Calculated properties

Task: estimate the AM05 result for TlMnF3 (space group Pm-3m) (+2% uniaxial strain along [001]).
Answer: maximum local spin moment 4.517 μB
When unstrained TlMnF3 (Pm-3m) is measured, the ordered moment is 4.9 μB (for Mn, neutron powder diffraction).

Q: What does PBE give for K₂CoAs₂ (space group Cmcm)?
A: The maximum local spin moment is 1.090 μB.

Q: What does HLE17 give for GdAgOSe (space group P4/nmm) (at the lattice parameters of LaAgOSe)?
A: The maximum local spin moment is 6.595 μB.

Q: What does PBEsol+SOC give for PbVO₃ (space group P2₁/m)?
A: The maximum local spin moment is 0.972 μB and the largest magnitude of the atomic orbital moment μL is 0.021 μB.